CrTiCl6 (R3) by r²SCAN+U => V/N 24.8 A^3/atom
Mn₂CoKO₆ (Cmcm) by r²SCAN+U => V/N 13.4 A^3/atom
K2HgO2 (I4/mmm) by r²SCAN+rVV10 => V/N 20.7 A^3/atom; vs observed: volume = 21.42 Å³/atom (diffraction)
Au₃RbSe₂ (P3̄m1) by r²SCAN+rVV10 => V/N 27.9 A^3/atom; vs observed: volume = 28.17 Å³/atom (diffraction)
Nd₄O₄BrCl₃ (P4mm) by DFT (PBE) => V/N 19.5 A^3/atom
Ru₂EuSi₂ (I4/mmm) by r2SCAN meta-GGA => V/N 17.4 A^3/atom
CoTlF₆ (P1̄) by r²SCAN+U => V/N 13.5 A^3/atom
ThNaCsF₆ (R3̄) by r2SCAN meta-GGA => V/N 16.6 A^3/atom